DFT results

ZrW3Se7Te (space group P3m1)
functional: HSE06+D3(BJ)
volume: 20.5 Å³ per atom

stannite copper manganese tin selenide (space group I-42m, no. 121), (001) biaxial strain, ε = -1%
functional: hybrid DFT (HSE06)
volume: 24.0 Å³ per atom

Ca3PbS4 (space group P4/mmm)
functional: DFT-LDA
volume: 22.7 Å³ per atom

TiPt<sub>2</sub>Cu (space group I4/mmm, no. 139)
functional: vdW-DF3-opt2
volume: 14.2 Å³ per atom

HfRh2Fe (space group P4/mmm)
functional: DFT-LDA
remark: not the ground state; doubtful: it relaxed to a cell whose proportions differ from the given one's by over 8%
volume: 13.9 Å³ per atom

K<sub>3</sub>TlBr<sub>4</sub> (space group Pm-3m, no. 221)
functional: DFT (r2SCAN)
volume: 36.4 Å³ per atom

BaZn2AgGe (space group I4mm)
functional: DFT (r2SCAN)
volume: 22.3 Å³ per atom

MgAg<sub>2</sub>SiTe<sub>4</sub> (space group I-42m, no. 121), (100) biaxial strain, ε = -2%
functional: DFT (PBEsol)
volume: 30.0 Å³ per atom

Ba<sub>6</sub>NaCd<sub>2</sub>In<sub>3</sub> (space group Immm, no. 71), (010) biaxial strain, ε = +1%
functional: hybrid DFT (HSE06)
volume: 40.4 Å³ per atom

AuSbS<sub>2</sub> (space group Pnma, no. 62)
functional: rVV10
volume: 24.9 Å³ per atom

H3S2 (space group P1)
functional: r2SCAN+rVV10
volume: 14.9 Å³ per atom

Sc<sub>2</sub>HfLi (space group P4/mmm, no. 123)
functional: OFR2
volume: 22.5 Å³ per atom

In2GaAlP4 (space group Pm), -1% uniaxial strain along [010]
functional: GFN1-xTB (tight binding)
volume: 23.8 Å³ per atom

Cd<sub>2</sub>SnPbSb<sub>4</sub> (space group I-4, no. 82)
functional: MACE-MPA-0 (machine-learned potential)
volume: 36.5 Å³ per atom

Sc2ZrIn (space group P4/mmm), -1% biaxial strain in the (001) plane
functional: DFT (PBEsol)
volume: 22.2 Å³ per atom

chalcopyrite silver aluminium sulfide (space group I-42d, no. 122), (001) biaxial strain, ε = -1.2%
functional: DFT (r2SCAN)
volume: 21.0 Å³ per atom
experiment: unstrained AgAlS2 (I-42d): volume 20.80 Å³/atom (diffraction)

BaIn<sub>2</sub>Te<sub>2</sub>Se<sub>2</sub> (space group C2, no. 5)
functional: DFT (PBEsol)
volume: 33.3 Å³ per atom

Sn<sub>2</sub>HfGeP<sub>4</sub> (space group Cm, no. 8)
functional: DFT (PBEsol)
volume: 25.3 Å³ per atom

beta-ZrSi (space group Cmcm)
functional: HSE12s
volume: 17.4 Å³ per atom
experiment: volume 17.49 Å³/atom (diffraction)

Ca<sub>2</sub>SbI (space group R-3m, no. 166)
functional: SCAN+rVV10
volume: 34.4 Å³ per atom

Zr<sub>6</sub>NiGa<sub>2</sub> (space group P-62m, no. 189)
functional: OFR2
volume: 19.5 Å³ per atom

AsPO<sub>2</sub>F<sub>6</sub> (space group P-1, no. 2), at 4 gigapascals
functional: HSE06+D3(BJ)
volume: 11.3 Å³ per atom

InAl3N3P (space group Amm2)
functional: DFT (PBEsol)
volume: 13.7 Å³ per atom

VCr<sub>3</sub>B<sub>2</sub> (space group Fmm2, no. 42), [001] axis strained uniaxially by +0.8%
functional: DFT (r2SCAN)
volume: 9.6 Å³ per atom

Cd<sub>4</sub>Zn<sub>2</sub>SeS<sub>3</sub>Te<sub>2</sub> (space group C2, no. 5), (001) biaxial strain, ε = -4.5%
functional: hybrid DFT (HSE06)
volume: 26.0 Å³ per atom

NbNi<sub>3</sub> (space group Pmmn, no. 59), (010) biaxial strain, ε = -1.6%
functional: DFT (r2SCAN)
volume: 11.8 Å³ per atom
experiment: unstrained NbNi3 (Pmmn): volume 12.32 Å³/atom (diffraction)

CoNiSn<sub>2</sub> (space group P-3m1, no. 164)
functional: PET-OMat-S (machine-learned potential)
volume: 17.3 Å³ per atom

Ag2N2C2SO (space group Pm)
functional: MACE-MPA-0+D3(BJ) (machine-learned potential)
remark: doubtful: it relaxed to a cell whose proportions differ from the given one's by over 8%
volume: 16.9 Å³ per atom

palladium trifluoride (space group R-3c, no. 167)
functional: DFT (PBEsol)
volume: 13.3 Å³ per atom
experiment: volume 12.78 Å³/atom (diffraction)

PdAu2Sn4 (space group R-3m)
functional: DFT (PBEsol)
volume: 22.6 Å³ per atom

Ba<sub>2</sub>LiMgAu<sub>4</sub>Zn<sub>4</sub> (space group C2/m, no. 12)
functional: r2SCAN+rVV10
volume: 21.8 Å³ per atom

SnGeSb<sub>2</sub>S<sub>5</sub> (space group R3m, no. 160)
functional: r2SCAN+rVV10
volume: 24.2 Å³ per atom